formula & symmetry & theory & remark & average volume per atom [Å³/atom] & observed \\
\hline
AlNbO4 & Cmc21 & PBE & - & 12.3 & - \\
CdTiO3 & R3c & PBE & - & 11.7 & CdTiO3 (Pna21): volume 11.03 Å³/atom (diffraction) \\
AlGa3N4 & P1 & PBEsol & doubtful: it relaxed to a cell whose proportions differ from the given one's by over 8% & 11.1 & - \\
fcc Cu & - & vdW-DF-cx & - & 11.4 & volume 11.81 Å³/atom (diffraction) \\
Mg3Si2GeN3P3 & P31m & MACE-MPA-0 (machine-learned potential) & - & 15.8 & - \\
MoPtNi & Imm2 & PET-OMat-S (machine-learned potential) & - & 13.9 & - \\
Zr6NiTe2 & P-62m & PBE & - & 21.3 & - \\
Pt2GeSi & Pmn2_1 & PBE & - & 16.1 & - \\